orthorhombic Dy4GaSbS9 (Aea2) by optB86b-vdW => energy of formation -1.67 eV per atom
half-Heusler ZrCoSb (F-43m) by PBE => bulk modulus 136 GPa [expt.: bulk modulus 135 GPa]
orthorhombic calcium metagermanate perovskite by revPBE => lattice constant a 5.410 Å, lattice constant b 7.599 Å, lattice constant c 5.363 Å [expt.: a = 5.261, b = 5.27, c = 7.447 Å (orthorhombic GdFeO3-type perovskite, single crystal, 300 K, Pbnm setting, single-crystal X-ray diffraction, on the paper's own axes)]
EuZn2P2 (P-3m1) by AM05 => volume 18.8 Å³ per atom
tetragonal cadmium silicon diphosphide (I-42d) by PBE0 => volume 21.2 Å³ per atom
UO (Fm-3m) by PBEsol => calculated band gap 0.00 eV
2H-tungsten(IV) selenide by PET-OMat, harmonic, on a structure that the potential relaxed and DFT didn't (remark: without LO-TO splitting) => top optical phonon 299 cm⁻¹ [expt.: highest zone-centre phonon 310 cm⁻¹ (resonant Raman scattering)]
zinc-blende CdTe (F-43m) by r2SCAN => lattice constant a 6.554 Å [expt.: a = 6.48 Å (β, cubic)]
orthorhombic CuSe3Br (Pmna) by r2SCAN+D4 => elastic constant C33 58.1 GPa, elastic constant C44 15.8 GPa, elastic constant C66 9.3 GPa
alpha-iron tetraphosphide by HSEsol => calculated least direct gap 2.12 eV [expt.: band gap 0.32 eV (monoclinic, 300 K, thermal gap, twice the resistivity activation energy, resistivity vs temperature)]
YAG (yttrium aluminium garnet) (Ia-3d) by vdW-DF2 => energy of formation -3.66 eV per atom [expt.: formation enthalpy -7177 kJ/mol, or -3.719 eV/atom (298 K, calorimetry)]
orthorhombic rubidium tetrachlorocuprate(II) (Cmce) by PBE+D3 => energy of formation -1.48 eV per atom
cubic CoPt3 intermetallic (Pm-3m) by HSE06+D3 => spin moment of Co 2.48 μB, spin moment of Pt 0.32 μB [expt.: ordered moment 1.64 μB (L1_2 ordered, for Co, bulk, chemically ordered, polarized neutron scattering), ordered moment 0.26 μB (L1_2 ordered, for Pt, bulk, chemically ordered, polarized neutron scattering)]
fluorite-type AuGa2 by PBEsol => energy of formation -0.25 eV per atom
BaTm2ZnO5 (Pnma) by BLYP => volume 14.2 Å³ per atom [expt.: volume 13.57 Å³/atom (diffraction)]
szomolnokite (FeSO4·H2O) by HSE06+D3 (remark: D3 may have made this false) => calculated band gap 4.32 eV
hexagonal FeGe (P6/mmm) by HSE06+D3 => spin moment of Fe 2.83 μB [expt.: ordered moment 1.6 μB (single crystal, for Fe, 4.2 K, single-crystal neutron diffraction)]
orthorhombic lithium magnesium orthophosphate (Pnma) by r2SCANh => electronic permittivity 2.54
monoclinic NaVSi2O6 (C2/c) by B3LYP (remark: in its own antiferromagnetic order) => net moment 0.00 μB per atom
CsCl-type thallous bromide (Pm-3m) by rev-vdW-DF2 => isotropic shear modulus 10.8 GPa, isotropic Young's modulus 28.2 GPa, isotropic Poisson's ratio 0.308, elastic constant C11 41.3 GPa, elastic constant C12 16.1 GPa, elastic constant C13 16.1 GPa [expt.: shear modulus 8.79 GPa (CsCl type, single crystal, 300 K, Hill average of single-crystal constants, ultrasonic pulse), Young's modulus 23 GPa, Poisson's ratio 0.33, C11 37.8 GPa (cubic, single crystal, 293 K), C12 14.58 GPa (cubic, single crystal, 298 K)]
GGG garnet by HSE06 => isotropic shear modulus 87.8 GPa, isotropic Young's modulus 225 GPa, isotropic Poisson's ratio 0.281, elastic constant C11 282 GPa, elastic constant C12 115 GPa, elastic constant C13 115 GPa [expt.: shear modulus 88.3 GPa (garnet, 298 K, Hill average of single-crystal stiffnesses), Young's modulus 225 GPa (garnet, single crystal), Poisson's ratio 0.28 (garnet, single crystal), C11 287.03 GPa (garnet, single crystal, 293 K), C12 114.9 GPa (garnet, single crystal, 293 K, sample labelled [110])]
Bi2ZnB2O7 (Pba2), on the r2SCAN structure by HISS => calculated least direct gap 4.52 eV
tetragonal neodymium aluminum germanide NdAlGe (I4_1md) by AM05 => volume 21.6 Å³ per atom
C15 HfV2 (Fd-3m) by rVV10 => spin moment of V 0.00 μB
α-strontium metasilicate (C2/c) by optB88-vdW => energy of formation -3.24 eV per atom [expt.: formation enthalpy -1633.9 kJ/mol (298 K)]
orthorhombic gallium tin sulfide Ga2Sn2S5 (Pna2_1) by r2SCAN+rVV10, corrected for spin-orbit coupling => energy of formation -0.69 eV per atom
orthorhombic dithorium trisulfide (Pnma) by vdW-DF-cx => energy of formation -2.08 eV per atom [expt.: formation enthalpy -262 kcal/mol, or -2.272 eV/atom (298 K)]
rhombohedral samarium metal by PBE (remark: 4f moments left out) => spin moment of Sm 0.00 μB [expt.: ordered moment 0.1 μB (rhombohedral, for Sm)]
monoclinic potassium indium sulfide KInS2 (C2/c), on the r2SCAN+rVV10 structure by HISS => calculated band gap 3.75 eV
beryl (Be3Al2Si6O18) by revPBE+D3 => isotropic shear modulus 72.3 GPa, isotropic Young's modulus 190 GPa, isotropic Poisson's ratio 0.316, elastic constant C11 290 GPa, elastic constant C12 123 GPa, elastic constant C13 115 GPa [expt.: shear modulus 79.2 GPa (beryl, single crystal, 298 K), Poisson's ratio 0.309 (beryl, single crystal, 298 K, sample of density 2.698 g/cm3, Hill average from single-crystal elastic constants, ultrasonic pulse), C11 304.2 GPa (beryl, single crystal, 298 K), C12 128.9 GPa (hexagonal, single crystal, 298 K), C13 114.5 GPa (beryl, single crystal, 298 K)]
monoclinic CsSbS2 (P2_1/c), on the r2SCAN+rVV10 structure by PBE0 => calculated band gap 3.29 eV
Th3N4 (R-3m) by vdW-DF2 => energy of formation -1.77 eV per atom [expt.: formation enthalpy -1300 kJ/mol (298 K)]